Q: What does SevenNet-l3i5 (machine-learned potential) give for SnGeSiO₆ (No. 3)?
A: The volume is 17.6 Å³ per atom.

Q: What does rigid-ion Morse (force field) give for ordered Mg₀.₅Zn₀.₅O (No. 156) (+0.75% [0001] uniaxial strain)?
A: The volume is 11.9 Å³ per atom.

Task: estimate the DFT (PBE) result for AuAgSe (No. 67).
Answer: volume 29.9 Å³ per atom

Task: estimate the PBE+D3(BJ) result for NaK₂Cl₃ (No. 139) (under biaxial strain of -1% in the (001) plane).
Answer: volume 27.5 Å³ per atom

Task: estimate the DFT (r2SCAN) result for TiZrLaKO₆ (No. 82) (under biaxial strain of +3% in the (001) plane).
Answer: volume 13.4 Å³ per atom

Q: What does PET-OMAD-S+D3(BJ) (machine-learned potential) give for ordered Cd₀.₅Zn₀.₅F₂ (No. 65)?
A: The volume is 13.2 Å³ per atom.

Q: What does DFT (PBE) give for FeCoB₂ (No. 38)?
A: The volume is 7.9 Å³ per atom.

Task: estimate the PBE+D3(BJ) result for HfSSe (No. 12).
Answer: volume 23.0 Å³ per atom

Task: estimate the DFT (r2SCAN) result for PtTi₃Si₄ (No. 6).
Answer: volume 14.8 Å³ per atom

Q: What does DFT (PBE) give for NiCoGeSi (No. 31)?
A: The volume is 12.8 Å³ per atom.

Q: What does rigid-ion Morse (force field) give for ordered Mg₀.₂Zn₀.₈O (No. 82)?
A: The volume is 11.7 Å³ per atom.

Q: What does DFT (PBE) give for La₃Si₂ (No. 127) (under biaxial strain of -1% in the (110) plane)?
A: The volume is 27.7 Å³ per atom.

Q: What does PET-MAD-S 1.6 (machine-learned potential) give for AlTlO₂ (No. 227)?
A: The volume is 16.0 Å³ per atom.
When AlTlO2 (R-3m) is measured, the volume is 14.90 Å³/atom (diffraction).

Task: estimate the PET-OMat-S (machine-learned potential) result for ordered In₀.₅Ga₀.₅Sb (No. 156) (under biaxial strain of -1% in the (0001) plane).
Answer: volume 32.9 Å³ per atom

Q: What does MACE-MPA-0 (machine-learned potential) give for Pt2RuTiSi4 (Pm) (at 12 GPa)?
A: The volume is 14.0 Å³ per atom.

Q: What does MACE-MPA-0+D3(BJ) (machine-learned potential) give for Zn₂SnMgO₄ (No. 111) (at 8 GPa)?
A: The volume is 12.8 Å³ per atom.